Ta₅NbN₆(101̄0) surface [P6̄2m], 4.5 Å thin film by PBEsol -> average nearest-neighbor distance ⟨dNN⟩ 2.003 Å, film thickness t from the outermost nuclear positions 3.429 Å, smallest interatomic separation 1.989 Å
zinc-blende gadolinium monoxide(1 1 0) surface, 5.7 Å thin film by PBE (remark: not the ground state) -> net magnetic moment μ 3.56 μB/atom
LiHg3 [P63/mmc], neutral H interstitial, under +1.2% of biaxial strain in the (0001) plane, 24-atom cell by PBEsol -> D(E) averaged from about 0.4 eV below to about 0.4 eV above EF 0.280 states/eV per atom
orthorhombic magnesium germanium nitride(1 0 0) surface [Pna2₁], 11.0 Å thin film by PBEsol -> ionisation energy 4.89 eV
YSc₂InN₄ [Pmm2], neutral scandium on the yttrium site (ScY), biaxially strained by +2% in the (001) plane (ordered-cell indices), supercell of 32 atoms by PBE0 -> computed max. energy gap near EF 2.505 eV, computed ε(lowest unoccupied) − ε(highest occupied) 2.505 eV
In2SeS [P63mc], sheet, 3 layers by r²SCAN+D3(BJ) (remark: doubtful) -> ionisation energy 5.82 eV
beta-mercury sulfide by Stillinger-Weber (force field) -> average volume per atom 25.1 Å³ per atom [experiment: volume 25.05 Å³/atom (diffraction)]
AgNiIn(1 0 0) surface [I4mm], 6.3 Å thin film by RPBE -> D(E) averaged from about 0.2 eV below to about 0.2 eV above EF 0.693 states/eV per atom
CsCl-type cesium bromide, substitutional selenium on the bromine site (SeBr), 1 in every 16 substituted by PBEsol -> total spin moment per cell 1 μB, max. atomic spin moment ms 0.336 μB
cubic BAs [F-43m], neutral As vacancy, 54-atom cell, B-rich by PBEsol (remark: doubtful: it includes the strain energy of another functional's geometry) -> E_f 5.51 eV
LuReNiAl [F-43m] by PBEsol -> average volume per atom 15.4 Å³ per atom
Pt2Cu3 [R-3m], (10-11) surface, 6.9 Å film by PBEsol -> D(E) averaged from about 0.2 eV below to about 0.2 eV above EF 0.860 states/eV per atom